Simulation summary

Formula	Symmetry	Case	experimental value	Theory	Computed band-gap energy [eV]
rock-salt quicklime	Fm$\bar{3}$m, cubic	-	band gap = 7.03 eV	MS2	4.02
honeycomb lithium iridate	-	-	band gap = 0.34 eV (optical conductivity onset)	HSE06+D3	1.23
monoclinic Ba$_{3}$Ta$_{2}$Se$_{9}$	P2$_{1}$/c, monoclinic	-	band gap = 1.6 eV (monoclinic Ba3TM2Se9 type, powder, 298 K, UV-vis diffuse reflectance)	LDA	0.99
orthorhombic Tl$_{2}$Cu$_{2}$SnS$_{4}$	Ibam, orthorhombic	using the r²SCAN-relaxed structure	band gap = 1.4 eV (powder)	HSE06	1.04
orthorhombic Cs$_{2}$CdGe$_{3}$S$_{8}$	P2$_{1}$2$_{1}$2$_{1}$, orthorhombic	geometry optimized at the r²SCAN+rVV10 level	band gap = 3.38 eV (orthorhombic)	B3LYP	3.70
rock-salt barium telluride	Fm$\bar{3}$m, cubic	geometry optimized at the r²SCAN+rVV10 level	-	QSGW	3.49
chalcopyrite cadmium silicon arsenide	-	-	band gap = 1.55 eV (chalcopyrite)	r2SCANh	1.61
Bi12SiO20	I23	on the r2SCAN structure	band gap = 3.25 eV (298 K)	r2SCAN with spin-orbit coupling	2.56
AgVO2(IO3)2	Pccn	-	-	r2SCAN+rVV10, corrected for spin-orbit coupling	1.40
rhombohedral titanium trifluoride	R$\bar{3}$c, rhombohedral	-	-	HSE06	2.49
paraelectric cesium dihydrogen phosphate	-	-	-	HSEsol	7.08
Ba2CuTeO6	C2/m	on the r2SCAN structure	-	r2SCAN+DMFT at 600 K, paramagnetic	3.10